DFT results

A two-dimensional (2D) nanosheet of PdSe2 was studied in HSE06@PBE, where its theoretical band gap equals 2.13 eV.
monoclinic ordered Mg0.5Hg0.5S5 in C2/m was studied in GLLB-SC, where its theoretical band gap equals 0.69 eV.
Within DFT (PBE), NaGe2 in P-3m1 (on the lattice of SrGe2) is found to have a theoretical band gap of 0.00 eV.
KLaZr2O6 in P4/mmm was studied in DFT (PBEsol), where its theoretical band gap equals 3.00 eV.
cubic ordered Ga0.75Al0.25N in P-43m (+2% biaxial strain parallel to (001)) was studied in DFT (LDA), where its theoretical band gap equals 2.13 eV. Experimentally, Ga0.75Al0.25N (alloy, P63mc) has a band gap of 3.95 eV (film, 106 nm, 300 K, spectroscopic ellipsometry).
Within DFT (PBEsol), tetragonal ordered Hf0.5Ti0.5Se2 in P-4m2 is found to have a theoretical band gap of 0.00 eV.
Within DFT (LDA), trigonal TiSSe in P3m1 (using the ZrSSe cell parameters) is found to have a theoretical band gap of 0.15 eV.
orthorhombic RbAuO2 in Cmcm (using the CsAuO2 cell parameters) was studied in HSE06@PBE, where its theoretical band gap equals 3.34 eV.
Within DFT (PBEsol), cubic Mg2Cd in Fm-3m (using the Mg2Sn cell parameters) is found to have a theoretical band gap of 0.00 eV.
Tl2Ga2SeTe3 in Pma2 was studied in DFT (PBE), where its theoretical band gap equals 0.55 eV.
Within GW (G0W0@PBE), trigonal Cu2ScAlO4 in P-3m1 (using the Cu2GaAlO4 cell parameters) is found to have a theoretical band gap of 3.06 eV.
rhombohedral ordered Sn0.2Si0.3Ge0.5 in R3m was studied in hybrid DFT (HSE06) (remark: doubtful: the step to a band edge, which was taken from another method's bands, may not hold here), where its theoretical band gap equals 0.00 eV.
tetragonal Cs2Pb2Cl3Br3 in P-4m2 (+3% biaxial strain parallel to (001)) was studied in DFT (PBE), where its theoretical band gap equals 1.98 eV. In the lab, unstrained CsPbBr1.5Cl1.5 (alloy, Pnma) shows a band gap of 2.72 eV.
Within DFT (PBEsol), 21R-SiC ([11-20], [1-100] shear strain component = +4.5%) is found to have a theoretical band gap of 1.30 eV. Measurements on unstrained SiC (21R, R3m) find a band gap of 2.86 eV (exciton energy gap, at 4.2 or 6 K).
Within AM05, LaAlO3 in Imma is found to have a theoretical band gap of 3.64 eV. Experiment gives LaAlO3 (R-3c) a band gap of 5.6 eV (single crystal, optical measurement).
Within DFT (LDA), wurtzite CuCl in P63mc (+3% biaxial strain parallel to (0001)) is found to have a theoretical band gap of 1.02 eV. Experimentally, unstrained CuCl (zincblende, F-43m) has a band gap of 3.4 eV.
Within B3PW91, WMoSe2Te2 in P-6m2 (-0.75% biaxial strain in the (0001) plane) is found to have a theoretical band gap of 1.25 eV.
Within HSE06@PBE, cubic BaZrO3 is found to have a theoretical band gap of 4.97 eV. As measured, it has a band gap of 5.3 eV (cubic perovskite).
cubic ordered Al0.75Ga0.25N in Pm-3m (under an applied pressure of 16 GPa) was studied in HSE06@PBE, where its theoretical band gap equals 3.68 eV. In experiments on Al0.75Ga0.25N (alloy, wurtzite, P63mc), the band gap is 5.25 eV (film, 300 K, deep-UV photoluminescence).
tetragonal La2ScAlO6 in P4/mmm was studied in SCAN, where its theoretical band gap equals 3.38 eV.
Within PBE+D3(BJ), AlBP2 in Amm2 is found to have a theoretical band gap of 0.51 eV.
Within DFT (PBE), Cd4SSeTe2 in Pm is found to have a theoretical band gap of 0.18 eV.
orthorhombic Mn2FePt3 in Pmmm was studied in LAK (remark: not the ground state), where its theoretical band gap equals 0.00 eV.
Within GW (G0W0@LDA), trigonal In2S3 in P-3m1 ((0001)-plane biaxial strain: +2%, cell clamped out of plane) is found to have a theoretical band gap of 1.22 eV. Measurements on In2S3 (γ, P-3m1) find an optical gap of 1.44 eV (300 K, Sb-doped, absorption).
Within r2SCAN+D3(BJ), Ga2AlBAs4 in P3m1 (-1.5% uniaxial strain along [1-100]) is found to have a theoretical band gap of 0.22 eV.
Within GFN1-xTB (tight binding), SiGe in Imm2 (-0.5% biaxial strain in the (010) plane) is found to have a theoretical band gap of 0.24 eV. Measurements on Si0.5Ge0.5 (alloy, amorphous) find an optical gap of 1.45 eV (film, hydrogenated a-Si,Ge:H, about 50 at.% Ge, glow discharge, Tauc plot).
orthorhombic Cs2O in Pnnm was studied in DFT (r2SCAN), where its theoretical band gap equals 1.34 eV. Measurements on Cs2O (R-3m) find a band gap of 2.1 eV (n-type, approximate).
orthorhombic GaAl2BN4 in Pmm2 was studied in HSE06@PBE, where its theoretical band gap equals 3.07 eV.
SnGe4Si in P3m1 (-2.25% biaxial strain in the (11-20) plane, other dimensions held) was studied in PBE0, where its theoretical band gap equals 0.00 eV.
cubic Na3SbO3 in I-43m (under an applied pressure of 3 GPa) was studied in PBE+D3(BJ), where its theoretical band gap equals 3.04 eV.
Within HSEsol, monoclinic GeSi2 in Cm is found to have a theoretical band gap of 1.04 eV.
Within hybrid DFT (HSE06), ErNbO4 in I-4m2 is found to have a theoretical band gap of 0.00 eV.